Simulation summary

CrWMn2O8 (chromium tungsten manganese oxide) (space group C2/m), 2:2 superlattice
functional: r2SCAN
mass per unit volume: 5.001 g/cm³
mean NN distance: 1.772 angstrom
a-axis length: 8.440 angstrom
lattice parameter b: 5.716 angstrom
cell length c: 13.04 angstrom
lattice angle β of the conventional cell: 90.01 deg

NiAl2 intermetallic (space group Fm-3m)
functional: HSEsol
DOS near EF (about ±0.4 eV): 0.337 states/eV per atom

SnGe4C (space group Cm)
functional: r2SCAN
remark: doubtful: the k-mesh, or the interpolation on it, may be too coarse
DOS near EF (about ±0.4 eV): 0.104 states/eV per atom

Rh6FeIr intermetallic (space group P-3m1), 2:2 superlattice
functional: r2SCAN
remark: doubtful
atomic volume: 13.7 Å³ per atom

TiRhCu4 intermetallic (space group F-43m)
functional: PBEsol
Voigt–Reuss–Hill shear modulus: 70.27 GPa
E_Hill: 187.6 GPa
stiffness matrix element C11: 300.8 GPa
stiffness matrix element C12: 133.6 GPa
stiffness matrix element C44: 62.56 GPa
ν_VRH: 0.335

Ta2Si (tantalum silicide) (space group I4/mcm)
functional: PBEsol
E_form: -0.60 eV/atom
expt.: formation enthalpy = -125.6 kJ/mol (tetragonal)

Mn2CoNi intermetallic (space group Cmmm)
functional: PET-OMat-S (machine-learned potential)
B0: 154 GPa

BeCu2SiSe2S2 (space group Amm2), 1:1 superlattice
functional: PET-MAD-S 1.6 (machine-learned potential)
Voigt–Reuss–Hill shear modulus: 34.84 GPa
E_Hill: 90.31 GPa
maximum zone-centre vibrational frequency of the computational cell: 556.8 cm-1
ν_VRH: 0.296
polycrystalline longitudinal elastic wave velocity vl: 5.216 km/s
vt (polycrystal): 2.808 km/s

CuAu-type CuInSe2
functional: BEEF-vdW
E_form: -0.44 eV/atom
expt.: CuInSe2 (I-42d): formation enthalpy = -200 kJ/mol

Ni4Au (space group Immm)
functional: PBEsol
atomic volume: 11.8 Å³ per atom

CaLaTe2 (calcium lanthanum telluride) (space group P4/mmm)
functional: HSE06
atomic volume: 33.1 Å³ per atom

AlGaS2Te (space group Imm2), 1:1 superlattice
functional: LDA
atomic volume: 24.1 Å³ per atom

SrMgO4 (strontium magnesium oxide) (space group C2)
functional: HSE06
a-axis length: 6.492 angstrom
lattice parameter b: 3.818 angstrom
cell length c: 6.645 angstrom
mass per unit volume: 3.966 g/cm³
mean NN distance: 1.748 angstrom
lattice angle β of the conventional cell: 116.6 deg

CuInSeS (space group Pm), 2:2 superlattice
functional: PET-MAD-S 1.6 (machine-learned potential)
E_form: -0.60 eV/atom

AgCuAuI4 (silver copper gold iodide) (space group I-4)
functional: MACE-MPA-0 (machine-learned potential)
atomic volume: 35.9 Å³ per atom

Cd3Zn3SeSTe4 (space group Pm), 1:1 superlattice
functional: r2SCAN
E_form: -0.61 eV/atom

Ti2ON (space group P4/mmm)
functional: PBEsol
atomic volume: 9.4 Å³ per atom

WSTe, sheet, two layers, parallel, S over W
functional: r2SCAN
remark: doubtful
E_vac − E_VBM: 3.14 eV

TaNbPd intermetallic (space group P4/mbm), 1:1 superlattice
functional: PBEsol
atomic volume: 17.0 Å³ per atom

La2AgAuO4 (lanthanum silver gold oxide) (space group P2), 2:2 superlattice
functional: PBEsol+D3(BJ)
remark: doubtful: it includes the strain energy of another functional's geometry
E_form: -2.18 eV/atom

CrTi2HfC2N2 (space group Cm), 2:2 superlattice
functional: PBEsol
atomic volume: 9.9 Å³ per atom

Mg2Cd2Hg2S4TeSe (space group Cm), 1:1 superlattice
functional: r2SCAN
me*: 0.14 mₑ

AgGaSeS (space group Pmm2), 1:1 superlattice
functional: optPBE-vdW
atomic volume: 24.2 Å³ per atom

Ti8CoIr intermetallic (space group P4/m), 1:1 superlattice
functional: r2SCAN
mass per unit volume: 6.728 g/cm³
mean NN distance: 2.622 angstrom
a-axis length: 7.149 angstrom
cell length c: 3.062 angstrom
mean bond length at the Co site for 8-fold coordination: 2.562 angstrom
mean bond length at the Ir site for 8-fold coordination: 2.681 angstrom

MnSeS (space group P3m1), 1 + 1 superlattice
functional: HSE06
calculated energy gap: 0.00 eV

Nb5V5Pd2 intermetallic (space group Pmmm), 1:1 superlattice
functional: OFR2
atomic volume: 15.4 Å³ per atom

TiTaV2Ge2 (space group P4mm)
functional: PET-OMat-S (machine-learned potential)
B0: 169 GPa

rhombohedral MoB2
functional: r2SCAN
atomic volume: 9.1 Å³ per atom
expt.: MoB2 (P6/mmm): volume = 8.14 Å³/atom (diffraction)

La2CoPdGe4Si2 (space group P4mm), 2:2 superlattice
functional: PBEsol
DOS near EF (about ±0.4 eV): 0.343 states/eV per atom

PbHfO3 (lead hafnium oxide) (space group Amm2)
functional: LAK
me*: 0.35 mₑ

CeAgGe (cerium silver germanide) (space group P6_3mc)
functional: PET-OMat-S (machine-learned potential)
E_form: -0.51 eV/atom

bcc Ta
functional: MS-B86bl
atomic volume: 17.7 Å³ per atom
expt.: volume = 18.01 Å³/atom (diffraction)